First-principles data

At the rev-vdW-DF2 level, AlB4N4As (Cm, No. 8) shows a formation energy of -0.61 eV per atom.
At the DFT (PBEsol) level, In2GaAlSe6 (R3, No. 146) shows a bulk modulus of 70 GPa.
According to SCAN, SnBr2 (P42/mnm, No. 136) has a volume of 36.2 Å³ per atom.
According to hybrid DFT (HSE06), Sr2ScNbO6 (Pmm2, No. 25) has a calculated band gap of 2.61 eV.
At the PBE+U level, Cs2RbMn2F9 (P63/mmc, No. 194) shows a magnetic moment of 0.57 μB per atom.
At the DFT (PBEsol) level, MoFe2B4 (Immm, No. 71) shows a lattice constant a of 2.963 Å, a lattice constant b of 3.062 Å, a lattice constant c of 12.51 Å, a density of 7.345 g/cm³ and a mean distance to the nearest neighbour of 1.931 Å. In experiments on MoFe2B4 (Immm), a = 2.987, b = 3.097, c = 12.75 Å (single crystal, 293 K, single-crystal X-ray diffraction, on the paper's own axes).
At the DFT (PBE) level, Ni2AlAs (Pmn21) (-0.8% biaxial strain in the (001) plane) shows a longest distance from Al to its first shell of neighbours of 2.796 Å and a strain normal to the (001) plane of 0.964 %.
At the DFT (PBEsol) level, SnSi6C7 (R3m, No. 160) (at 4 GPa) shows a calculated band gap of 0.49 eV.
According to DFT (PBE), a two-dimensional structure of ZrS2 (-1% biaxial strain in its plane) has a lowest optical phonon at the zone centre (negative if imaginary) of 148.2 cm⁻¹.
According to DFT (PBE), SrEuAl8 (Cmmm, No. 65) (-4.5% biaxial strain in the (001) plane, other dimensions held) has a mean distance to the nearest neighbour of 2.666 Å, a shortest distance from Eu to its first shell of neighbours of 3.217 Å and a longest distance from Eu to its first shell of neighbours of 3.430 Å.
According to PET-OMAD-S (machine-learned potential), Ti2TaNbSi2Ge2 (Pmm2, No. 25) has a volume of 15.4 Å³ per atom.
According to DFT (PBEsol), MnPtNi6 (Fm-3m, No. 225) has a formation energy of -0.07 eV per atom.